CuInW2O8 (C2/c): calculated and measured properties

Volume
- calculated, MACE-MPA-0 (machine-learned potential): 12.33 Å³/atom
- calculated, PET-OMAD-S (machine-learned potential): 11.53 Å³/atom
- calculated, PET-MAD-S 1.6 (machine-learned potential): 11.64 Å³/atom
- calculated, r2SCAN+D3(BJ)-ATM: 11.49 Å³/atom
- calculated, CHGNet 0.3.0 (machine-learned potential): 12.33 Å³/atom
- calculated, PBE: 12.02 Å³/atom
- calculated, AM05: 11.61 Å³/atom
- calculated, PBEsol: 11.48 Å³/atom
- calculated, HSEsol: 11.43 Å³/atom
- calculated, PET-OMat-S (machine-learned potential): 12.23 Å³/atom
- calculated, r2SCAN: 11.57 Å³/atom
- calculated, SevenNet-0+D3(BJ) (machine-learned potential): 11.94 Å³/atom
- calculated, r2SCAN+D3(BJ): 11.45 Å³/atom
- calculated, HSE06: 11.84 Å³/atom
- expt.: 11.68 Å³/atom (diffraction)